HSEsol run on Y₃CuZn₂ intermetallic (P4/mmm, no. 123) finished: atomic volume = 21.7 A^3/atom
WC run on Au₃Cu₂ intermetallic (I4/mmm, no. 139), (110) face, 4.0 Å film (remark: doubtful) finished: density of states within about 0.2 eV of the Fermi energy = 0.332 states/eV per atom
LDA run on Pb2SSe (Cm), neutral Pb vacancy (site 2 of 6), 36-atom cell, from the pure elements (remark: doubtful: it includes the strain energy of another functional's geometry) finished: E_form = 2.49 eV
r2SCAN+SOC run on Ru₄Ir intermetallic (R3̄m, no. 166) finished: density of states within about 0.2 eV of the Fermi energy = 0.963 states/eV per atom
PBEsol run on WPtCu intermetallic (P4/nmm, no. 129), (100) face, 4.1 Å film finished: surface energy per unit area = 2.72 J/m2
r²SCAN run on Cu₄Sn₃Bi intermetallic (Pmm2, no. 25) finished: unit-cell parameter a = 4.201 Å, length of lattice vector b = 5.052 Å, unit-cell parameter c = 7.292 Å
PBEsol run on Al₅Ga₃N₇P (P3m1, no. 156), neutral Al on the Ga site (site 1 of 3), 48-atom cell finished: calculated E_gap (HOMO-LUMO) = 0.000 eV
PBEsol run on Ni₃Cu₂Ga intermetallic (P3̄m1, no. 164), (112̄0) face, 7.9 Å film finished: work function φ = 4.94 eV
PET-MAD-S 1.6 (machine-learned potential) run on YH₂Cl (P6/mmm, no. 191) (remark: without LO-TO splitting) finished: highest-frequency Γ mode without LO–TO splitting = 1324 cm^-1
PBEsol run on Fe₃Pt₂Pd intermetallic (P2/m, no. 10) finished: density of states within about 0.2 eV of the Fermi energy = 0.639 states/eV per atom, spin polarization near the Fermi level = -40.12 %, maximum site-projected spin moment = 2.881 μB
MS-B86bl run on YbPd2Si2 (I4/mmm), neutral H interstitial, 25-atom cell, from the pure elements (remark: doubtful: it includes the strain energy of another functional's geometry) finished: E_form = 0.49 eV
r²SCAN run on NiAu₂Ga₂ intermetallic (P3m1, no. 156) finished: density of states within about 0.4 eV of the Fermi energy = 0.395 states/eV per atom
r2SCAN+D3(BJ) run on GaIn₃Te₂S₂ (Pm, no. 6) (remark: doubtful) finished: directional harmonic mean hole mass ⟨1/m_h*⟩⁻¹ = 0.361 m_0
optPBE-vdW run on Sc₄Pd₂NiZn intermetallic (R3̄m, no. 166), (112̄0) face, 6.9 Å film finished: calculated band gap E_g = 0.00 eV
r²SCAN run on TiVCoAl intermetallic (F4̄3m, no. 216), (110) face, 6.3 Å film (remark: doubtful) finished: mean NN distance = 2.518 Å, slab thickness between the outermost nuclei = 4.499 Å, minimum distance between any two atoms = 2.419 Å
r²SCAN run on BaCaMgZn intermetallic (F4̄3m, no. 216), neutral interstitial C atom, 32-atom cell finished: density of states within about 0.4 eV of the Fermi energy = 0.786 states/eV per atom
LDA run on HfNb₂Mo intermetallic (P4/mmm, no. 123), (110) face, 4.6 Å film (remark: doubtful: it includes the strain energy of another functional's geometry) finished: surface energy per unit area = 2.34 J/m2
WC run on Ca₃LaAu₄ intermetallic (Im3̄m, no. 229), neutral Au monovacancy, 32-atom cell finished: density of states within about 0.4 eV of the Fermi energy = 0.687 states/eV per atom
PBEsol run on Y₂Sc₃ intermetallic (I4/mmm, no. 139), Ta-on-Sc substitution (next to 8 Sc and 4 Y), 1 in 15 finished: density of states within about 0.4 eV of the Fermi energy = 1.649 states/eV per atom
r²SCAN run on BaSrPdAl intermetallic (R3m, no. 160), Zn-on-Al substitution, 1 in 7 finished: density of states within about 0.4 eV of the Fermi energy = 0.841 states/eV per atom
r2SCAN+D3(BJ) run on Cr₂Te₂BrI (Pmm2, no. 25) finished: density of states within about 0.2 eV of the Fermi energy = 0.184 states/eV per atom, spin polarization near the Fermi level = 67.39 %, maximum site-projected spin moment = 3.249 μB
r2SCAN+rVV10 run on W3MoS8 (P-6m2) finished: calculated largest energy gap near the Fermi level = 0.953 eV, calculated E_gap (HOMO-LUMO) = 0.953 eV; vs experimental value: Mo0.25W0.75S2 (alloy, P63/mmc): optical gap = 1.9 eV (1 layer, reflectance contrast at room temperature)
BEEF-vdW run on AlBNP (112̄0) (P3m1, no. 156), 4.7 Å film finished: electron affinity (EA) = 4.11 eV
GAM run on Mg2Pb3S3Se2 (C2/m), As substituting for S (next to 3 Mg and 3 Pb), 1 in 9 (remark: doubtful: the cells may differ in a second way, such as a distortion that only some of them made, so their differences needn't come from the stated change) finished: substitution energy E_sub = 2.02 eV